Simulation summary

## CdMnS2 in P-3m1
DFT (PBE) results
remark: not the ground state
elastic constant C44: 12.35 GPa
maximum spin magnetic moment on a single atom: 4.314 μ_B
Voigt-Reuss-Hill Poisson ratio ν_VRH: 0.373
longitudinal wave velocity of the polycrystalline aggregate: 4.575 km/s
transverse sound velocity v_t of the polycrystalline aggregate: 2.055 km/s
θ_D from elastic constants: 257.2 K

## PtMg2 in Fm-3m, cubic
DFT (PBE) results
elastic constant C44: 22.67 GPa

## Os in P63/mmc
PET-OMat-S (machine-learned potential) results
elastic constant C44: 233.6 GPa
Voigt-Reuss-Hill Poisson ratio ν_VRH: 0.241
longitudinal wave velocity of the polycrystalline aggregate: 5.660 km/s
transverse sound velocity v_t of the polycrystalline aggregate: 3.308 km/s
θ_D from elastic constants: 449.3 K
experimental value: C44 259.2 GPa (single crystal, 300 K), Poisson's ratio 0.25 (hcp, 298 K, annealed), longitudinal speed of sound 5750 m/s (polycrystal, 293 K), transverse speed of sound 3340 m/s (hcp), Debye temperature 500 K (hexagonal)

## NbAs in I4_1md, tetragonal, on the lattice of NbP
DFT (LDA) results
elastic constant C44: 89.21 GPa
Voigt-Reuss-Hill Poisson ratio ν_VRH: 0.323
longitudinal wave velocity of the polycrystalline aggregate: 6.885 km/s
transverse sound velocity v_t of the polycrystalline aggregate: 3.520 km/s
θ_D from elastic constants: 472.8 K
experimental value: unstrained NbAs (Weyl semimetal phase, I41md): Debye temperature 450 K (single crystal, calorimetric, thermal relaxation calorimetry)

## InGa3B2P6 in P-4m2, tetragonal
PET-OMAD-S (machine-learned potential) results
elastic constant C44: 61.23 GPa
Voigt-Reuss-Hill Poisson ratio ν_VRH: 0.266
Vickers hardness (empirical model): 8.197 GPa
longitudinal wave velocity of the polycrystalline aggregate: 6.386 km/s
transverse sound velocity v_t of the polycrystalline aggregate: 3.607 km/s
θ_D from elastic constants: 458.9 K

## Ge3C in P-4m2
DFT (PBEsol) results
elastic constant C44: 84.22 GPa
Voigt-Reuss-Hill Poisson ratio ν_VRH: 0.242
Vickers hardness (empirical model): 9.546 GPa
longitudinal wave velocity of the polycrystalline aggregate: 5.724 km/s
transverse sound velocity v_t of the polycrystalline aggregate: 3.338 km/s
θ_D from elastic constants: 430.2 K

## Co3B in P-3m1, trigonal
PET-OMat-S (machine-learned potential) results
elastic constant C44: 88.84 GPa
Voigt-Reuss-Hill Poisson ratio ν_VRH: 0.355
longitudinal wave velocity of the polycrystalline aggregate: 5.866 km/s
transverse sound velocity v_t of the polycrystalline aggregate: 2.780 km/s
θ_D from elastic constants: 438.2 K
experimental value: Co3B (Pnma): Debye temperature 345 K (calorimetric, low-temperature specific heat); Co3B (amorphous): Poisson's ratio 0.34 (293 K)

## Y2Sc2GaN5 in R3m
PET-OMat-S (machine-learned potential) results
elastic constant C44: 72.06 GPa

## YIn2GaO6 in R3
MACE-MPA-0 (machine-learned potential) results
elastic constant C44: 56.09 GPa
Voigt-Reuss-Hill Poisson ratio ν_VRH: 0.324
longitudinal wave velocity of the polycrystalline aggregate: 5.950 km/s
transverse sound velocity v_t of the polycrystalline aggregate: 3.033 km/s
θ_D from elastic constants: 433.2 K

## Mg4HfSiO8 in F-43m, cubic
DFT (LDA) results
elastic constant C44: 84.10 GPa
Voigt-Reuss-Hill Poisson ratio ν_VRH: 0.299
longitudinal wave velocity of the polycrystalline aggregate: 7.359 km/s
transverse sound velocity v_t of the polycrystalline aggregate: 3.943 km/s
θ_D from elastic constants: 603.8 K

## TiMoRu2 in P4/mmm, tetragonal
MACE-MPA-0 (machine-learned potential) results
elastic constant C44: 107.8 GPa

## Na2InGa in F-43m
DFT (PBE) results
elastic constant C44: 13.81 GPa
Voigt-Reuss-Hill Poisson ratio ν_VRH: 0.317
longitudinal wave velocity of the polycrystalline aggregate: 2.972 km/s
transverse sound velocity v_t of the polycrystalline aggregate: 1.538 km/s
θ_D from elastic constants: 177.9 K

## HfTaNb2N4 in P3m1, trigonal
PET-MAD-S 1.6 (machine-learned potential) results
elastic constant C44: 175.2 GPa

## Pd
DFT (PBE) results
elastic constant C44: 66.46 GPa
Voigt-Reuss-Hill Poisson ratio ν_VRH: 0.377
longitudinal wave velocity of the polycrystalline aggregate: 4.456 km/s
transverse sound velocity v_t of the polycrystalline aggregate: 1.983 km/s
θ_D from elastic constants: 267.3 K
experimental value: C44 71.37 GPa (single crystal, 293 K, ultrasonic), Poisson's ratio 0.3893 (cubic, 298 K), longitudinal speed of sound 4540 m/s (fcc, 293 K), transverse speed of sound 1900 m/s (fcc), Debye temperature 275 K (from elastic constants, elastic constants extrapolated to 0 K)

## Zn3Hg3Se2Te4 in P3m1, trigonal
PET-MAD-S 1.6 (machine-learned potential) results
elastic constant C44: 16.61 GPa
Voigt-Reuss-Hill Poisson ratio ν_VRH: 0.327
longitudinal wave velocity of the polycrystalline aggregate: 3.171 km/s
transverse sound velocity v_t of the polycrystalline aggregate: 1.610 km/s
θ_D from elastic constants: 173.1 K

## fcc Ir in Fm-3m
vdW-DF2 results
elastic constant C44: 176.6 GPa
Voigt-Reuss-Hill Poisson ratio ν_VRH: 0.250
longitudinal wave velocity of the polycrystalline aggregate: 4.653 km/s
transverse sound velocity v_t of the polycrystalline aggregate: 2.686 km/s
θ_D from elastic constants: 354.2 K
experimental value: C44 256 GPa (fcc, 298 K), Poisson's ratio 0.26 (fcc, 293 K), longitudinal speed of sound 5.38 km/s (298 K), transverse speed of sound 3050 m/s (fcc), Debye temperature 425 K (fcc, 0 K)

## Ca2TiSnO6 in P4/mmm
rigid-ion Morse (force field) results
elastic constant C44: 97.09 GPa

## NbZrSnO6 in P3m1
MACE-MPA-0 (machine-learned potential) results
elastic constant C44: 95.31 GPa

## Sc5Ga2N7 in R-3m, rhombohedral
PET-OMat-S (machine-learned potential) results
elastic constant C44: 111.6 GPa
Voigt-Reuss-Hill Poisson ratio ν_VRH: 0.235
longitudinal wave velocity of the polycrystalline aggregate: 8.553 km/s
transverse sound velocity v_t of the polycrystalline aggregate: 5.036 km/s
θ_D from elastic constants: 746.2 K

## LaGaSc2O6 in R3, rhombohedral
MACE-MPA-0+D3(BJ) (machine-learned potential) results
elastic constant C44: 63.32 GPa
Voigt-Reuss-Hill Poisson ratio ν_VRH: 0.313
longitudinal wave velocity of the polycrystalline aggregate: 6.717 km/s
transverse sound velocity v_t of the polycrystalline aggregate: 3.502 km/s
θ_D from elastic constants: 508.7 K

## Au in Fm-3m
DFT (PBE) results
elastic constant C44: 36.52 GPa
experimental value: C44 42 GPa (cubic, single crystal, 296.5 K)

## ZrTaGe2 in R-3m, rhombohedral
PET-OMat-S (machine-learned potential) results
elastic constant C44: 96.16 GPa
Voigt-Reuss-Hill Poisson ratio ν_VRH: 0.350
longitudinal wave velocity of the polycrystalline aggregate: 4.539 km/s
transverse sound velocity v_t of the polycrystalline aggregate: 2.180 km/s
θ_D from elastic constants: 272.0 K

## In2AlPSb2 in P3m1
MACE-MPA-0 (machine-learned potential) results
elastic constant C44: 17.81 GPa

## ZnSiN2 in P3m1, trigonal
PET-OMAD-S (machine-learned potential) results
elastic constant C44: 72.80 GPa
Voigt-Reuss-Hill Poisson ratio ν_VRH: 0.279
longitudinal wave velocity of the polycrystalline aggregate: 7.986 km/s
transverse sound velocity v_t of the polycrystalline aggregate: 4.420 km/s
θ_D from elastic constants: 670.4 K